First-principles data

DFT (PBE) predicts that trigonal CoAu2InBi (P3m1) has a density ρ of 11.50 g/cc, a mean nearest-neighbour distance of 2.765 Å, a length of lattice vector a of 4.432 Å, a c of 6.593 Å and a ⟨d_NN⟩ (Bi site, 11-fold coordination) of 3.255 Å.
DFT (PBEsol) gives spinel NiCo2S4 (+0.75% (001) biaxial strain) a density ρ of 5.163 g/cc, a mean nearest-neighbour distance of 2.165 Å, a smallest first-neighbour distance of nickel of 2.144 Å, a longest Ni–neighbour distance in the first coordination sphere of 2.144 Å and a perpendicular strain ε_⊥ along the (001) normal of -0.657 %.
PET-OMat-S (machine-learned potential) gives orthorhombic W2Cu3Co3 (Amm2) (remark: without LO-TO splitting) a highest phonon wavenumber at q = 0 (without LO–TO splitting) of 259 1/cm.
PET-OMat-S (machine-learned potential) gives ReAg (Cmmm) a lowest optical phonon frequency at Γ (imaginary shown as negative) of -57.25 1/cm.
r2SCAN meta-GGA gives trigonal GeSi2 (P3m1) (+1% uniaxial deformation along [0001]) a hole effective mass m_h* harmonically averaged over directions of 0.177 m_e, a strain-induced change in total energy of 1.175 meV/atom and a uniaxial stress (tension positive) of 1.800 GPa.
AM05 predicts that tetragonal KCoO4 (I4_1/a) has a formation energy from the elements of -0.71 eV atom⁻¹.
DFT (PBEsol) predicts that trigonal Ga3PAsSb (P3m1) (-1.5% (0001) biaxial strain) has a length of lattice vector a of 3.997 Å, a c of 10.04 Å, a density ρ of 5.224 g/cc, a mean nearest-neighbour distance of 2.424 Å, a smallest first-neighbour distance of gallium of 2.361 Å and a longest Ga–neighbour distance in the first coordination sphere of 2.639 Å.
SevenNet-l3i5 (machine-learned potential) predicts that fluorite-type CoSi2 (+2% (001) biaxial strain) has a cell volume per atom of 13.0 A^3/atom. Measurements on unstrained CoSi2 (Fm-3m) find a volume of 12.87 Å³/atom (diffraction).
DFT (PBE) gives TaNb2C3 (P-3m1) (+3.6% uniaxial strain along [0001]) a mean transverse normal strain of -0.880 %.
DFT (PBEsol) gives trigonal MgZn3O4 (P3m1) (+2% uniaxial deformation along [0001]) a mean transverse normal strain of -0.629 %.
SevenNet-0 (machine-learned potential) predicts that tetragonal MoTiTe4 (P4/mmm) (+0.75% (001) biaxial strain) has a cell volume per atom of 25.9 A^3/atom.
DFT (PBEsol) gives Hf3TiO8 (Immm) (+1.5% biaxial strain in the (001) plane) (remark: doubtful) an effective mass of electrons of 1.41 m_e.